Computed values

Crystal & Space group & Case & Theory & Remark & V/N [Å³/atom] & lab value \\
\hline
Ba2Sr2P2O & I4/mmm & -1% biaxial strain in the (001) plane & PBEsol & - & 27 & - \\
hexagonal magnesium monosulfide & P6₃mc & - & PBEsol & - & 23 & MgS (Fm-3m): volume 17.61 Å³/atom (diffraction) \\
MgNbVO2F8 & Cm & +3.6% uniaxial strain along [100] & rVV10 & - & 15 & - \\
GdCuO2 & P63/mmc & at 4.5 GPa & PET-OMat-S (machine-learned potential) & - & 16 & - \\
V6Mo3AlZn2 & Immm & - & MACE-MPA-0 (machine-learned potential) & - & 14 & - \\
hexagonal GaMo₃C₂ & P6₃/mmc & - & SOGGA11 & - & 13 & - \\
orthorhombic HgCd₂MgS₄ & Amm2 & - & r2SCAN+D3(BJ) & - & 24 & - \\
hexagonal SnCuHf & P6₃mc & ε_[11̄00] = +1%, uniaxial & PBEsol & - & 18 & - \\
monoclinic SnGeC₃Si & Cm & - & PBEsol & - & 13 & - \\
rhombohedral InCuSiGeO₆ & R3 & - & SevenNet-0 (machine-learned potential) & - & 10 & - \\
monoclinic CdAg₂GeSeTe₃ & Cm & - & MACE-MPA-0 (machine-learned potential) & - & 32 & - \\
monoclinic ZnCaBaCs₂Se₄ & Cm & +1% (010) biaxial strain & r2SCAN & - & 37 & - \\
trigonal ZnHgSeTe & P3m1 & - & HSE06 & - & 29 & - \\
tetragonal AlCuF₄ & I4̄ & - & HSE06 & doubtful: it relaxed to a cell whose proportions differ from the given one's by over 8% & 24 & - \\
cubic AlFeMnW & F4̄3m & -1% (001) biaxial strain & HSE06 & - & 12 & - \\
monoclinic Al₂GaPd₂ & C2/m & - & r2SCAN+rVV10 & - & 16 & - \\
cubic InLiRb₂F₆ & Fm3̄m & - & PBEsol & - & 15 & - \\
tetragonal Hg₄CdSe₂Te₃ & I4̄m2 & - & HSE06 & - & 33 & - \\
orthorhombic Ga₃NiMg₂ & Pmm2 & - & PBEsol & - & 16 & - \\
tetragonal Cu₂AgSbTe₄ & I4̄2m & -0.75% (110) biaxial strain & PBEsol & - & 28 & - \\
cubic GeTe & Fm-3m & - & optB88-vdW & - & 28 & volume 27.16 Å³/atom (diffraction) \\
rhombohedral Ti₃Te₅Se & R3 & - & rVV10 & - & 27 & - \\
Cs2KAlCl6 & Fm-3m & - & TPSS & - & 32 & - \\
orthorhombic Pd₂WTi₃ & Cmmm & under 4.5 GPa pressure & PET-MAD-S 1.6 (machine-learned potential) & - & 15 & - \\
Na2PbGeSe4 & Cm & - & r2SCAN+rVV10 & - & 25 & - \\
triclinic In₃AlP₂AsSb & P1 & ε_[010] = -1%, uniaxial & PBEsol & - & 27 & - \\
hexagonal RuLi₃ & P6₃/mmc & - & r2SCAN & doubtful & 14 & - \\
tetragonal K₄OBrI & I4mm & - & LDA & - & 30 & - \\
orthorhombic Au₃PSe₄ & Pmn2₁ & - & r2SCAN & - & 25 & - \\
M'-LuTaO4 & P2/c & +2.4% biaxial strain in the (100) plane & PET-OMat-S (machine-learned potential) & - & 13 & unstrained LuTaO4 (P2/c): volume 11.92 Å³/atom (diffraction) \\
tetragonal Zr₂YN₃ & I4/mmm & - & rev-vdW-DF2 & - & 13 & - \\
orthorhombic Cu₂SrO₃ & Cmmm & under 10 GPa pressure & r2SCAN & - & 12 & - \\